Within HSE06 hybrid DFT, cubic antiperovskite Sr3SbN is found to have a cell volume per atom of 28 Å3/atom. K2InGaTe4 (space group #82) was studied in r2SCAN meta-GGA, where its cell volume per atom equals 39 Å3/atom. Within r2SCAN meta-GGA, Sr2Mn2As2O (space group #49) is found to have a cell volume per atom of 23 Å3/atom. Within r2SCAN meta-GGA, LuNi3B2 (space group #191) is found to have a cell volume per atom of 11 Å3/atom. Within r2SCAN meta-GGA, YbBiO4 (space group #13) is found to have a cell volume per atom of 13 Å3/atom. Within GGA-PBE, bismuth iodide (space group #63) is found to have a cell volume per atom of 52 Å3/atom. In experiments on BiI3 (R-3), the volume is 42.23 Å³/atom (diffraction). Within r2SCAN+rVV10, cupric chloride (space group #15) is found to have a cell volume per atom of 20 Å3/atom. As measured, CuCl2 (C2/m) has a volume of 21.92 Å³/atom (diffraction). Within r2SCAN meta-GGA, La2Ni9Zn2Al6 (space group #166) is found to have a cell volume per atom of 14 Å3/atom. Within r2SCAN meta-GGA, ReAlSi (space group I4mm) (no spin) is found to have a cell volume per atom of 13 Å3/atom. Sc2Al3C3N (space group P63/mmc) was studied in GGA-PBE, where its cell volume per atom equals 12 Å3/atom. sodium tetrahydroborate (space group #166) was studied in GGA-PBE, where its cell volume per atom equals 9 Å3/atom. Within r2SCAN+rVV10, TlPt2O3 (space group #166) is found to have a cell volume per atom of 16 Å3/atom. Within r2SCAN meta-GGA, BaSr3CuO5 (space group Cmcm) is found to have a cell volume per atom of 17 Å3/atom. Within GGA-PBE, GeTa2O7 (space group Cc) is found to have a cell volume per atom of 13 Å3/atom. Within r2SCAN meta-GGA, Ba3Fe2TiO9 (space group P3m1) is found to have a cell volume per atom of 13 Å3/atom. Within r2SCAN+U+rVV10, V2O2(OH)3 (space group #8) is found to have a cell volume per atom of 9 Å3/atom.